Pb3Zr2TiO9 in P3m1 | TPSSh | calculated widest gap near the Fermi level: 3.692 eV | calculated gap between filled and empty levels: 3.692 eV
PbCd4S3Se2 in C2/m, I substituting for Se, 1 in 10 | DFT-r2SCAN (remark: doubtful: the k-points may have missed a band edge, or a crossing of bands) | calculated widest gap near the Fermi level: 0.823 eV | calculated gap between filled and empty levels: 0.000 eV
FrCuO in Cmcm, F substituting for O, 8.33% F | DFT-r2SCAN | calculated widest gap near the Fermi level: 0.746 eV | calculated gap between filled and empty levels: 0.000 eV
Mg2OS in Pmmn, As substituting for S, 1 in 8 | DFT-HSE06 | calculated widest gap near the Fermi level: 2.341 eV | calculated gap between filled and empty levels: 1.203 eV | net spin moment of the cell: 1 μB | largest spin moment on one atom: 0.405 μB
Pb2SSe in Pmmm, #47 | DFT-HSE06 | calculated widest gap near the Fermi level: 0.766 eV | calculated gap between filled and empty levels: 0.766 eV [experiment: PbS0.5Se0.5 (alloy, Fm-3m): band gap 0.33 eV (300 K)]
MgO3Si in Imm2, #44 | DD-PBE0 | calculated widest gap near the Fermi level: 7.888 eV | calculated gap between filled and empty levels: 7.888 eV [experiment: MgO3Si (enstatite, Pbca): band gap 8.8 eV (300 K, normal-incidence specular reflectance)]
CsF7Y2 in Cmmm, #65 | DFT-HSE06 | calculated widest gap near the Fermi level: 8.816 eV | calculated gap between filled and empty levels: 8.816 eV
AgCdLaP2 in P3m1, #156, Ni substituting for Ag (Ni_Ag), 1/9 substitution | DD-r²SCANH (remark: doubtful) | calculated widest gap near the Fermi level: 0.629 eV | calculated gap between filled and empty levels: 0.629 eV
chalcopyrite CuGaTe2, Ge substituting for Te (Ge_Te), 1/16 substitution | DFT-HSE06 | calculated widest gap near the Fermi level: 0.788 eV | calculated gap between filled and empty levels: 0.000 eV [experiment: undoped CuGaTe2 (chalcopyrite, I-42d): band gap 1.23 eV]
delafossite AgO2Sc, S substituting for O (S_O), 1/26 substitution | HSEsol | calculated widest gap near the Fermi level: 3.534 eV | calculated gap between filled and empty levels: 3.534 eV [experiment: undoped AgO2Sc (R-3m): optical gap 3.8 eV (powder, diffuse reflectance)]
Ag2ZnSiTe4 in I-4 | DD-r²SCANH | calculated widest gap near the Fermi level: 1.642 eV | calculated gap between filled and empty levels: 1.642 eV
CdCu2S2Se2Si in C2, #5, Ga substituting for Cd (Ga_Cd), 1/4 substitution | DD-r²SCANH | calculated widest gap near the Fermi level: 0.281 eV | calculated gap between filled and empty levels: 0.000 eV